{"formula": "rhombohedral FeCu2Al4", "sg": "No. 166", "xc": "r2SCAN", "volume per atom [Å3/atom]": 13.5}
{"formula": "CuC2NH2Br", "sg": "P-1", "xc": "rVV10", "volume per atom [Å3/atom]": 13.6, "measured": "volume = 13.89 Å³/atom (120 K, diffraction)"}
{"formula": "orthorhombic SrPdZn", "sg": "No. 62", "xc": "r2SCAN+D3(BJ)", "volume per atom [Å3/atom]": 21.7}
{"formula": "trigonal NbCoTe2", "sg": "No. 156", "xc": "PET-OMat-S+D3(BJ) (machine-learned potential)", "volume per atom [Å3/atom]": 22.8, "measured": "NbCoTe2 (Cmce): volume = 22.05 Å³/atom (diffraction)"}
{"formula": "hexagonal Zr6CuGa2", "sg": "No. 189", "xc": "PET-OMat-S (machine-learned potential)", "remark": "doubtful: it relaxed to a cell whose proportions differ from the given one's by over 8%", "volume per atom [Å3/atom]": 20.3}
{"formula": "triclinic CdHg2SeO6", "sg": "No. 2", "xc": "PBEsol", "volume per atom [Å3/atom]": 15.4, "measured": "volume = 15.30 Å³/atom (diffraction)"}
{"formula": "Hf5MnSb2", "sg": "I4/mcm", "xc": "PBEsol", "volume per atom [Å3/atom]": 20.1}
{"formula": "orthorhombic NbVMoSi", "sg": "No. 40", "xc": "HSE06", "volume per atom [Å3/atom]": 14.5}
{"formula": "MoPd2", "sg": "Immm", "xc": "PBEsol", "volume per atom [Å3/atom]": 14.5}
{"formula": "SrCuMnSe3", "sg": "P21/m", "xc": "r2SCAN", "volume per atom [Å3/atom]": 22.7}
{"formula": "trigonal CaZn2P2", "sg": "No. 164", "xc": "PBEsol", "volume per atom [Å3/atom]": 18.5, "measured": "volume = 19.31 Å³/atom (diffraction)"}
{"formula": "Ti4Au4Al3Tl", "sg": "P-43m", "xc": "PET-OMat-S+D3(BJ) (machine-learned potential)", "volume per atom [Å3/atom]": 18.9}
{"formula": "tetragonal Mg4PtCu", "sg": "No. 97", "xc": "PBEsol", "volume per atom [Å3/atom]": 18.0}
{"formula": "hexagonal HfCuZn", "sg": "No. 187", "xc": "MACE-MPA-0 (machine-learned potential)", "volume per atom [Å3/atom]": 16.1}
{"formula": "tetragonal Fe2Co5RuGa8", "sg": "No. 139", "xc": "MACE-MPA-0 (machine-learned potential)", "volume per atom [Å3/atom]": 12.3}
{"formula": "Mg2Cd3S3Se2", "sg": "Imm2", "xc": "MACE-MPA-0 (machine-learned potential)", "volume per atom [Å3/atom]": 26.5}
{"formula": "K3Na3BiSb", "sg": "Cm", "xc": "PBEsol", "volume per atom [Å3/atom]": 35.8}
{"formula": "NaGe6", "sg": "Cmcm", "xc": "HSE06", "volume per atom [Å3/atom]": 22.4}
{"formula": "orthorhombic RhNi3", "sg": "No. 59", "xc": "r2SCAN", "volume per atom [Å3/atom]": 11.5}
{"formula": "orthorhombic Cs4Ag2PAs", "sg": "No. 38", "xc": "HSE06", "volume per atom [Å3/atom]": 36.7}
{"formula": "monoclinic ScGa2AlO6", "sg": "No. 15", "xc": "PBEsol", "volume per atom [Å3/atom]": 10.7}
{"formula": "monoclinic Ba6ZnIn3Ge4", "sg": "No. 5", "xc": "r2SCAN", "volume per atom [Å3/atom]": 33.9}
{"formula": "orthorhombic Mg2TaN3", "sg": "No. 36", "xc": "SevenNet-l3i5 (machine-learned potential)", "volume per atom [Å3/atom]": 13.5}
{"formula": "Sc3RuCoAlGa3", "sg": "P-6", "xc": "MACE-MPA-0 (machine-learned potential)", "volume per atom [Å3/atom]": 16.6}
{"formula": "tetragonal Ir3Pt", "sg": "No. 139", "xc": "r2SCAN", "volume per atom [Å3/atom]": 14.5}
{"formula": "orthorhombic BaSrO4", "sg": "No. 65", "xc": "r2SCAN", "volume per atom [Å3/atom]": 15.4}
{"formula": "orthorhombic Ti5ReMo2", "sg": "No. 25", "xc": "r2SCAN", "volume per atom [Å3/atom]": 16.1}
{"formula": "monoclinic Cd2Hg2ZnS5", "sg": "No. 8", "xc": "r2SCAN", "volume per atom [Å3/atom]": 24.3}
{"formula": "tetragonal Sc2Hf3ZrZn6", "sg": "No. 107", "xc": "HSE06", "volume per atom [Å3/atom]": 18.3}
{"formula": "TiMoSi", "sg": "P-62m", "xc": "PBEsol", "volume per atom [Å3/atom]": 14.7}
{"formula": "orthorhombic dicalcium aluminate", "sg": "No. 46", "xc": "PBEsol", "volume per atom [Å3/atom]": 11.3}
{"formula": "HgSnBi2", "sg": "R-3m", "xc": "r2SCAN", "volume per atom [Å3/atom]": 30.4}